Simulation summary

1. B8N7As in Fmm2: PET-MAD-S 1.6 (machine-learned potential) (remark: doubtful: it includes the strain energy of another functional's geometry) heat of formation -0.80 eV atom⁻¹
2. HfZrN2Br2, freestanding sheet, ΔL/L0 = +6% along the in-plane direction orthogonal to a shortest lattice vector, other dimensions clamped: LDA ionization potential 6.55 eV
3. 15R-ZnS, [11-20] axis strained by -3.6%, remaining dimensions unchanged: PBEsol hole effective mass (harmonic mean over directions) 0.426 m_e, strain energy 11.04 meV atom⁻¹, uniaxial stress (+ tensile, − compressive) -4.936 GPa; vs measured: unstrained ZnS (phase not stated): hole mass 0.59 m_e
4. TiWAl in P-6m2, at a pressure of 7.5 GPa: PBE total density of states (TDOS) at EF 0.432 states/eV per atom, average Fermi velocity 5.248 10⁵ m/s
5. KCl: r2SCAN average volume per atom 30.7 Å^3/atom; vs measured: volume 30.94 Å³/atom (diffraction)
6. ZrTiVN3 in P-3m1, P-3m1 site ordering, fraction of unlike pairs = 33%: rev-vdW-DF2 (remark: doubtful: it includes the strain energy of another functional's geometry) heat of formation -1.67 eV atom⁻¹
7. Al3NPAs in P3m1, +2% biaxial strain in the (0001) plane: MACE-MPA-0 (machine-learned potential) (remark: without LO-TO splitting) highest Γ-point phonon frequency 659 cm-1
8. rock-salt BiSe: LDA N(E) within ~0.2 eV of EF 0.695 states/eV per atom, average Fermi velocity 10.72 10⁵ m/s, total energy with respect to the P-3m1 structure 139.5 meV atom⁻¹
9. Nb2Se5 in Pbam: MACE-MPA-0 (machine-learned potential) (remark: without LO-TO splitting) highest Γ-point phonon frequency 235 cm-1
10. Ru2RhNiAl4 in R-3m, uniaxial strain ∥ [0001]: -1%: PET-OMat-S (machine-learned potential) average volume per atom 13.1 Å^3/atom
11. AgAuS in Cmcm: PBEsol bulk modulus B 40 GPa
12. TaVO4 in Cmmm, at a pressure of 5 GPa: PBEsol unit cell dimension a 6.602 angstrom, b 6.513 angstrom, cell parameter along the c axis 2.977 angstrom, crystallographic density Dx 7.676 g/cm^3, average nearest-neighbor distance 1.971 angstrom, mean bond length between the V site and its 6 nearest neighbours 1.970 angstrom
13. SnGe2Te3 in P1, P1 site ordering, fraction of unlike pairs = 56%: optB88-vdW average volume per atom 31.1 Å^3/atom
14. Y2HfSiO7 in Cm: r2SCAN average electron effective mass 0.49 m_e
15. Sn2SSe in Amm2, -1% (001) biaxial strain: rev-vdW-DF2 unit cell dimension a 4.152 angstrom, b 4.144 angstrom, cell parameter along the c axis 11.65 angstrom, crystallographic density Dx 5.772 g/cm^3, average nearest-neighbor distance 2.679 angstrom, minimum first-shell coordination distance d_min of Se 2.747 angstrom
16. Cd5ZnO6 in P-3m1, at a pressure of 20 GPa: PBEsol calculated electronic band gap 0.00 eV; vs measured: Cd5ZnO6 (alloy, Fm-3m): optical gap 2.88 eV (film, optical absorption)